First-principles data

crystal & symmetry & system & functional & result & observed \\
\hline
monoclinic PbCdBr₄ & P2/m & - & rev-vdW-DF2 & mean electron mass 0.68 m_e & - \\
cubic HfO₂ & Pa3̄ & - & MACE-MPA-0 (machine-learned potential) & longitudinal speed of sound in a polycrystal 6.106 km/s; transverse speed of sound in a polycrystal 3.217 km/s; elastic Debye temperature 474.2 K & HfO2 (P21/c): Debye temperature 484 K (polycrystal, from elastic constants, from sonic-resonance elastic moduli) \\
MgSiP2 & Pna21 & - & PBEsol & static permittivity 11 & - \\
KCl & - & - & HSE06@PBE & theoretical smallest direct gap 6.329 eV & band gap 8.4 eV (rocksalt) \\
PbSiC2 & Pmm2 & at 1.5 GPa & rev-vdW-DF2 & lattice constant a 2.676 Å; lattice constant b 3.125 Å; lattice constant c 7.339 Å; density 7.014 g/cm³; mean distance to the nearest neighbour 1.898 Å; shortest distance from C to its first shell of neighbours 1.504 Å & - \\
trigonal Al₄TeSeS₂ & P3m1 & pressurized to 3 GPa & HSE06@PBE & theoretical band gap 0.9 eV & - \\
hexagonal YAlO3 & P63/mmc & - & PBE & lattice constant a 3.474 Å; lattice constant c 11.46 Å; density 4.545 g/cm³; mean distance to the nearest neighbour 1.945 Å & a = 3.68, c = 10.52 Å ((1,0)-type); YAlO3 (orthorhombic, Pnma): density 5.35 g/cm³ (single crystal, undoped) \\
L10 FePd & P4/mmm & - & SCAN & net moment 1.7 μB/atom & FePd (alloy, Fm-3m): saturation moment per atom 1.685 μB (magnetic induction) \\
orthorhombic MnZnPd₂ & Pmmm & - & PBEsol & net moment 1.1 μB/atom & - \\
tetragonal SrMg₂Al & P4/mmm & - & PBEsol & density 2.564 g/cm³; mean distance to the nearest neighbour 3.136 Å; lattice constant a 3.597 Å; lattice constant c 8.167 Å; mean distance from the Al site to its 8 nearest neighbours 2.990 Å & - \\
trigonal HfZrTi₂W₈ & P3m1 & ε_biax = -2.4% in the (0001) plane & PET-MAD-S 1.6 (machine-learned potential) & volume 17 Å³/atom & - \\
orthorhombic KAlF₄ & Cmmm & - & PBEsol & density 2.706 g/cm³; mean distance to the nearest neighbour 1.927 Å; lattice constant a 7.550 Å; lattice constant b 7.750 Å; lattice constant c 2.980 Å; mean distance from the K site to its 8 nearest neighbours 2.676 Å & - \\
cubic NaHg₃ & Pm3̄m & same cell size and shape as NaPb₃ & AM05 & density of states within about 0.2 eV of the Fermi level 0.305 states/eV per atom; elastic constant C11 6.68 GPa; elastic constant C12 -3.28 GPa; elastic constant C44 1.93 GPa & - \\
monoclinic TiMo₃N₄ & P2/m & ε_biax = -0.8% in the (100) plane & MACE-MPA-0 (machine-learned potential) & energy relative to the unstrained cell 2.822 meV/atom; mean in-plane stress, positive in tension -5.696 GPa & - \\
TaNb2C3 & P-3m1 & - & PET-OMAD-S (machine-learned potential) & volume 11 Å³/atom & - \\
rhombohedral ordered InP₀.₅Sb₀.₅ & R3m & - & MACE-MPA-0 (machine-learned potential) & lowest optical phonon at the zone centre (negative if imaginary) 42.99 cm⁻¹ & - \\